| formula | symmetry | system | method | remark | result | measured |
|---|---|---|---|---|---|---|
| Ir₃MnN | Pm3̄m, no. 221 | - | PBE | not the ground state | energy of formation 0.5 eV per atom | - |
| Al₃As₂Sb | Imm2, no. 44 | - | PBEsol | doubtful | mean electronic relative permittivity 10.59 | - |
| c-BN | - | -2.4% biaxial strain parallel to (001), zero out-of-plane strain | PBE | - | energy relative to the unstrained cell 21.52 meV/atom; mean in-plane stress, positive in tension -25.09 GPa | - |
| SrInVO4 | I4mm | at 2.5 GPa | PBEsol | - | density of states within about 0.2 eV of the Fermi level 0.347 states/eV per atom | - |
| KLaTe2 | R-3m | - | PBE0@PBE | - | calculated smallest direct gap 3.518 eV | - |
| Ir2Pd | I4/mmm | +1.6% biaxial strain in the (001) plane | LDA | - | density of states within about 0.2 eV of the Fermi level 1.253 states/eV per atom; mean Fermi velocity 4.209 10⁵ m/s | - |
| fcc Cu | - | +3% strain applied along the [111] axis | PBE+rVV10L | - | volume 12 Å³ per atom | unstrained Cu (Fm-3m): volume = 11.83 Å³/atom (diffraction) |
| CuAu-type In₀.₅Ga₀.₅P | - | -2% equibiaxial strain in (001) | HSE06@PBE | - | calculated smallest direct gap 1.578 eV | unstrained In0.5Ga0.5P (alloy, F-43m): band gap = 1.9 eV (295 K) |
| fluorite-type HgF₂ | - | pressurized to 2.5 GPa | LDA | - | calculated smallest direct gap 1.034 eV | - |
| Ni₃Pd | Fm3̄m, no. 225 | pressurized to 4 GPa | PBE | - | lowest optical phonon at the zone centre (negative if imaginary) 174.5 cm⁻¹ | - |
| RhCoAl₂ | P4/mmm, no. 123 | - | PBE | - | density of states within about 0.2 eV of the Fermi level 0.380 states/eV per atom; mean Fermi velocity 3.732 10⁵ m/s | - |
| GaInO3 | R32 | +1.5% uniaxial strain along [0001], other dimensions held | LAK | - | calculated smallest direct gap 2.671 eV | unstrained GaInO3 (β-Ga2O3 type, C2/m): band gap = 3.3 eV (approximate) |
| ordered Hf₀.₅Zr₀.₅H₂ | Fd3̄m, no. 227 | - | TPSS | doubtful: it includes the strain energy of another functional's geometry | energy relative to the R-3m order 2.942 meV/atom | - |
| ordered Sn₁.₅Ge₀.₅SiN₄ | Pm, no. 6 | - | PBEsol | - | lattice constant a 8.170 Å; lattice constant b 3.173 Å; lattice constant c 8.273 Å; density 5.233 g/cm³; mean distance to the nearest neighbour 1.834 Å; β of the conventional cell 118.0 ° | - |
| ordered CdS₀.₅Se₀.₅ | P3m1, no. 156 | -1.5% equibiaxial strain in (112̄0) | PBEsol | - | volume 26 Å³ per atom | - |
| Mn₂NiO₃ | P3̄m1, no. 164 | - | r²SCAN | - | net moment 0.0 μB per atom | - |